GGA-PBE run on Al4HfZrC5 in R3m, rhombohedral finished: volume = 12 Å^3/atom
GGA-PBEsol run on Si2C3 in R3m, at 12 GPa finished: volume = 9 Å^3/atom
PBE+D3(BJ) run on WZ AlAs finished: volume = 23 Å^3/atom; vs lab value: AlAs (F-43m): volume 22.67 Å³/atom (diffraction)
r2SCAN meta-GGA run on CrB-type HfAl, under an applied pressure of 10 GPa finished: volume = 17 Å^3/atom
GGA-PBEsol run on Ca3ZnF8 in Cmmm, orthorhombic, under biaxial strain of -2.4% in the (100) plane finished: volume = 14 Å^3/atom
GGA-PBE run on ZnAl6SiN8 in Pm, monoclinic, under biaxial strain of +1.5% in the (010) plane finished: volume = 11 Å^3/atom
r2SCAN meta-GGA run on double perovskite Ba2YNbO6, under biaxial strain of +0.75% in the (001) plane finished: volume = 15 Å^3/atom; vs lab value: unstrained Ba2YNbO6 (Fm-3m): volume 14.99 Å³/atom (diffraction)
MACE-MPA-0 (machine-learned potential) run on TiVO4 in P-421m, tetragonal finished: volume = 11 Å^3/atom
PET-MAD-S 1.6 (machine-learned potential) run on YNbO4 in P-4m2, tetragonal, under an applied pressure of 2 GPa finished: volume = 11 Å^3/atom; vs lab value: YNbO4 (C2/c) at ambient pressure: volume 12.36 Å³/atom (diffraction)
vdW-DF2 run on Sr2Hf2SiCl5 in Immm, orthorhombic finished: volume = 27 Å^3/atom
PET-MAD-S 1.6 (machine-learned potential) run on IrCuAl3 in P3m1, trigonal, under biaxial strain of -3.6% in the (10-10) plane finished: volume = 15 Å^3/atom
PET-OMat-S (machine-learned potential) run on InBP2 in R3m, rhombohedral, under biaxial strain of -3% in the (10-10) plane finished: volume = 18 Å^3/atom
MACE-MPA-0+D3(BJ) (machine-learned potential) run on HAlO2 in Pnnm, orthorhombic finished: volume = 7 Å^3/atom; vs lab value: HAlO2 (Pnma): volume 7.38 Å³/atom (diffraction)
PBEsol+D3(BJ) run on BiSbSe2 in P3m1 finished: volume = 27 Å^3/atom
PET-OMat-S (machine-learned potential) run on beta-MnNi, under biaxial strain of -1.2% in the (110) plane (remark: not the ground state) finished: volume = 12 Å^3/atom; vs lab value: unstrained MnNi (Pm-3m): volume 13.23 Å³/atom (diffraction)
GGA-PBE run on CuSbS2 in R-3m, rhombohedral finished: volume = 19 Å^3/atom; vs lab value: CuSbS2 (Pnma): volume 20.70 Å³/atom (diffraction)
EDIP (force field) run on 3C-SiC, uniaxial strain ∥ [001]: +2.4% finished: volume = 10 Å^3/atom; vs lab value: unstrained SiC (F-43m): volume 10.35 Å³/atom (diffraction)
Stillinger-Weber (force field) run on ordered Hg0.5Zn0.5Se in R3m, rhombohedral finished: volume = 25 Å^3/atom
DFT-LDA run on InGa3Se4 in P3m1 finished: volume = 25 Å^3/atom
GGA-PBEsol run on W5Mo2 in Fmmm, +1.2% uniaxial strain along [010] finished: volume = 16 Å^3/atom
r2SCAN meta-GGA run on LaYAl2O6 in R32 finished: volume = 11 Å^3/atom
rev-vdW-DF2 run on PbCdSnTe4 in R3m, rhombohedral finished: volume = 33 Å^3/atom
SevenNet-0 (machine-learned potential) run on KCuVN2 in P-4m2, tetragonal, uniaxial strain ∥ [110]: +1% finished: volume = 15 Å^3/atom
PET-OMAD-S (machine-learned potential) run on In3GaNSb3 in Pmm2, orthorhombic finished: volume = 27 Å^3/atom